lonsdaleite Si by RPBE → calculated E_g (direct) 1.076 eV; vs expt.: Si (diamond, Fd-3m): smallest direct gap 3.4 eV (approximate)
GaSb (space group R-3m) by PBEsol (remark: doubtful: the k-mesh, or the interpolation on it, may be too coarse) → volume per atom 22.9 A^3/atom
Sn7C (space group P-43m, no. 215) by r2SCAN → density of electronic states g(E) within roughly 0.2 eV on either side of the Fermi level 0.258 states/eV per atom
Fe2PtNi (space group P2/m, no. 10) by MACE-MPA-0 (machine-learned potential) (remark: without LO-TO splitting) → highest Γ-point phonon frequency 248 cm⁻¹
TiOsP (space group P-62m), -2% biaxial strain in the (10-10) plane by PBE (remark: doubtful: the average over energy may be far from the value at the Fermi level itself, and can even change the other way) → density of electronic states g(E) within roughly 0.2 eV on either side of the Fermi level 0.710 states/eV per atom
PtPdCl8 (space group Imm2, no. 44) by RPBE → Debye temperature from elastic constants 166.1 K
Mo3ReS8 (space group Pmm2, no. 25) by rVV10 → density of electronic states g(E) within roughly 0.4 eV on either side of the Fermi level 0.257 states/eV per atom
PbBi2SnO6 (space group R3, no. 146), (10-10)-plane biaxial strain: -1% by LDA → cell parameter along the c axis 14.52 Å, density 9.317 g/cm3, mean NN distance 2.159 Å, minimum distance from Sn to its nearest neighbors 2.060 Å, largest Sn–ligand distance in the first coordination shell 2.130 Å, lattice strain perpendicular to the (10-10) planes 1.248 %
KNbO3 (space group R-3) by SevenNet-l3i5 (machine-learned potential) → formation energy from the elements -2.44 eV atom⁻¹; vs expt.: KNbO3 (orthorhombic perovskite, Amm2): formation enthalpy -1336 kJ/mol (powder, 298 K, oxide melt solution calorimetry with thermochemical cycle)
Pb2HfSnO6 (space group P4/mmm, no. 123) by PW91 → calculated E_g (direct) 2.538 eV
Hf3Si3As8 (space group Imm2, no. 44) by TPSS → density of electronic states g(E) within roughly 0.4 eV on either side of the Fermi level 0.380 states/eV per atom
YSc2In2N5 (space group Imm2, no. 44) by WC (remark: doubtful) → direction-averaged hole mass m_h (harmonic mean) 0.460 m₀
GaN (space group P63/mmc) by rev-vdW-DF2 → volume per atom 15.8 A^3/atom; vs expt.: GaN (P63mc): volume 11.52 Å³/atom (diffraction)
BaSrHf2O6 (space group P4/mmm, no. 123), +1.2% shear, axes [110] and [001] by PBEsol (remark: doubtful: the result may have an error that comes from the set-up or the analysis) → effective mass of electrons 0.47 m₀
Ga3AlPAs3 (space group Pm, no. 6) by PBEsol → length of lattice vector a 5.608 Å, unit cell dimension b 3.967 Å, cell parameter along the c axis 7.937 Å, density 4.626 g/cm3, mean NN distance 2.408 Å, lattice parameter β (conventional cell) 90.03 deg
CsLi2CuS2 (space group P-6m2, no. 187) by PBEsol → density 3.448 g/cm3, mean NN distance 2.850 Å, length of lattice vector a 4.890 Å, cell parameter along the c axis 6.383 Å, average distance from the Cs site to its 3 nearest neighbors 2.823 Å
HfSSe, ultrathin sheet by PBE → ionization potential (IP) 5.68 eV
Fe (space group Im-3m) by LDA → density of electronic states g(E) within roughly 0.2 eV on either side of the Fermi level 0.969 states/eV per atom, average v_F 4.230 10⁵ m/s, spin polarization ratio near the Fermi energy 40.48 %, VRH shear modulus G 116.8 GPa, Young's modulus (Voigt–Reuss–Hill average) 304.0 GPa, c11 365.4 GPa; vs expt.: shear modulus 81.6 GPa (bcc), Young's modulus 197 GPa (bcc), C11 237 GPa (bcc, 250 K)
pyrite-type PdSe2, starting from the Pbca phase by rVV10 → length of lattice vector a 6.336 Å, density 6.904 g/cm3, mean NN distance 2.528 Å, shortest Pd nearest-neighbor distance 2.655 Å; vs expt.: PdSe2 (distorted pyrite-type orthorhombic, Pbca): density 6.77 g/cm³
RuNiSi4 (space group R-3m, no. 166) by PBEsol → density 5.422 g/cm3, mean NN distance 2.352 Å, length of lattice vector a 3.860 Å, cell parameter along the c axis 19.37 Å, average distance from the Ni site to its 8 nearest neighbors 2.354 Å
MnCdCl4, ultrathin sheet by PBEsol → mean NN distance 2.536 Å, vertical distance between the top and bottom atoms 2.845 Å, length of lattice vector a 3.719 Å, unit cell dimension b 6.476 Å, average distance from the Mn site to its 6 nearest neighbors 2.523 Å
Li2Mg3As2S (space group P4/mmm) by PET-OMAD-S (machine-learned potential) → VRH shear modulus G 25.77 GPa, Young's modulus (Voigt–Reuss–Hill average) 66.74 GPa, c11 85.19 GPa, c12 51.79 GPa, c13 28.99 GPa, c33 98.45 GPa
In2AlSb3 (space group C2221), on the lattice of Ga2AlSb3 by PET-OMAD-S+D3(BJ) (machine-learned potential) → VRH shear modulus G 19.67 GPa, Young's modulus (Voigt–Reuss–Hill average) 43.81 GPa, Poisson's ratio from the Hill-averaged bulk and shear moduli 0.114, polycrystalline longitudinal elastic wave velocity v_l 2.697 km s⁻¹, isotropic aggregate V_S 1.781 km s⁻¹, Debye temperature from elastic constants 191.7 K
Ni2CuSn (space group F-43m, no. 216), at 6 GPa by MACE-MPA-0 (machine-learned potential) → volume per atom 12.9 A^3/atom; vs expt.: Ni2CuSn (Fm-3m) at ambient pressure: volume 13.05 Å³/atom (diffraction)